PET-MAD-S 1.6 (machine-learned potential) gives InLiO in P4/mmm (at 7.5 GPa) a cell volume per atom of 12.2 Å^3/atom.
GFN1-xTB (tight binding) predicts that ordered WSe$_{1.75}$Te$_{0.25}$ in Cm has a cell volume per atom of 18.9 Å^3/atom.
vdW-DF-cx gives ordered Ti$_{0.5}$Zr$_{0.5}$O$_{2}$ in P-4m2 a cell volume per atom of 10.5 Å^3/atom.
PET-MAD-S 1.6 (machine-learned potential) gives Ru9Pt in P-6m2 (-1% biaxial strain in the (10-10) plane) a cell volume per atom of 13.5 Å^3/atom.
DFT-PBEsol predicts that MnFe2Ni3 in C2/m (-1.5% biaxial strain in the (100) plane) has a cell volume per atom of 10.6 Å^3/atom.
DFT-PBEsol predicts that Pb$_{2}$SnS$_{2}$Se in Imm2 (-1% uniaxial strain along [100]) has a cell volume per atom of 25.7 Å^3/atom.
DFT-PBEsol gives Co$_{2}$AgPd intermetallic in P2/m (-0.5% uniaxial strain along [001]) a cell volume per atom of 13.2 Å^3/atom.
DFT (r2SCAN) gives ScInN2 in R-3m a cell volume per atom of 12.0 Å^3/atom.
DFT (r2SCAN) gives ordered Zr$_{0.25}$Hf$_{0.75}$Si in Cmc2$_{1}$ (Cmc21 order with 40% unlike pairs) a cell volume per atom of 17.1 Å^3/atom.
SevenNet-l3i5 (machine-learned potential) predicts that zirconium molybdenum nitride (ZrMoN$_{2}$) in P-6m2 (+3% biaxial strain in the (0001) plane) has a cell volume per atom of 11.6 Å^3/atom.
PET-MAD-S 1.6+D3(BJ) (machine-learned potential) gives ordered GaSe$_{0.5}$S$_{0.5}$ in P-6m2 (-0.8% uniaxial strain along [11-20]) a cell volume per atom of 22.7 Å^3/atom.
PBE+D3(BJ) gives TiSnS$_{3}$Se in P3m1 (+2.4% biaxial strain in the (0001) plane) a cell volume per atom of 21.8 Å^3/atom.
DFT-PBE predicts that ordered InP$_{0.5}$As$_{0.5}$ in P-4m2 has a cell volume per atom of 28.0 Å^3/atom.
PET-OMat-S (machine-learned potential) predicts that Zn2SSe in P3m1 (+1.5% uniaxial strain along [11-20]) has a cell volume per atom of 22.0 Å^3/atom.
DFT-PBE predicts that lithium cobalt gallium oxide (LiCo$_{2}$GaO$_{4}$) in C2/m (at 8 GPa) has a cell volume per atom of 9.2 Å^3/atom.
PET-MAD-S 1.6 (machine-learned potential) predicts that Au2Ga2SeTe3 in Fmm2 (remark: doubtful: it relaxed to a cell whose proportions differ from the given one's by over 8%) has a cell volume per atom of 24.7 Å^3/atom.
DFT-PBE gives SmSbTe in P4/nmm (+3% biaxial strain in the (110) plane) a cell volume per atom of 31.9 Å^3/atom.
DFT (LDA) gives ordered Al$_{0.25}$In$_{0.75}$As$_{0.25}$Sb$_{0.75}$ in R3m a cell volume per atom of 30.7 Å^3/atom.
DFT (r2SCAN) predicts that La$_{2}$Ag$_{4}$MgTl intermetallic in P4/mmm has a cell volume per atom of 23.8 Å^3/atom.
As measured, WO3 (P4/nmm) has a volume of 13.83 Å³/atom (diffraction). PET-OMAD-S (machine-learned potential) predicts that tungsten oxide (WO$_{3}$) in P2$_{1}$/c has a cell volume per atom of 13.7 Å^3/atom.
Experimentally, PtTe (P63/mmc) has a volume of 19.93 Å³/atom (diffraction). PET-OMat-S (machine-learned potential) gives platinum telluride (PtTe) in Fm-3m a cell volume per atom of 21.7 Å^3/atom.
WC predicts that MgSnN2 in P3m1 (-1.6% biaxial strain in the (11-20) plane) has a cell volume per atom of 14.2 Å^3/atom.
PBE+D3(BJ) predicts that ordered SnS$_{0.5}$Se$_{1.5}$ in P3m1 (-1% biaxial strain in the (0001) plane) has a cell volume per atom of 24.5 Å^3/atom.
DFT-PBEsol gives ordered Cs$_{0.5}$Rb$_{0.5}$BiF$_{4}$ in P2/m (-0.5% biaxial strain in the (010) plane) a cell volume per atom of 18.8 Å^3/atom.
DFT-PBEsol gives indium copper oxide (InCu$_{3}$O$_{2}$) in R-3m (+3.6% biaxial strain in the (0001) plane) a cell volume per atom of 15.7 Å^3/atom.
DFT-PBEsol predicts that ordered In$_{0.75}$Ga$_{0.25}$Te$_{0.5}$Se$_{0.5}$ in F222 (at 4.5 GPa) has a cell volume per atom of 24.2 Å^3/atom.
DFT-PBEsol predicts that Co$_{2}$Pd$_{2}$Mn intermetallic in R3m (-2.4% biaxial strain in the (0001) plane) has a cell volume per atom of 12.4 Å^3/atom.
PET-OMAD-S (machine-learned potential) gives Zr$_{2}$Si$_{3}$C$_{3}$Sn$_{2}$ in P3m1 (at 6 GPa) a cell volume per atom of 15.4 Å^3/atom.
DFT-PBEsol predicts that zinc-blende GaSb in F-43m (+3% biaxial strain in the (001) plane) has a cell volume per atom of 29.4 Å^3/atom.
Tersoff (force field) predicts that ordered Ge$_{0.625}$Si$_{0.375}$ in P3m1 (-1.6% uniaxial strain along [11-20]) has a cell volume per atom of 21.4 Å^3/atom.
Experimentally, Zn2As2O7 (C2/c) has a volume of 12.13 Å³/atom (240 K, diffraction). PET-OMat-S+D3(BJ) (machine-learned potential) predicts that Zn$_{2}$As$_{2}$O$_{7}$ in C2/m has a cell volume per atom of 12.2 Å^3/atom.
MACE-MPA-0 (machine-learned potential) gives ordered Ta$_{0.375}$Nb$_{0.625}$N in P3m1 (-0.8% biaxial strain in the (0001) plane) a cell volume per atom of 10.8 Å^3/atom.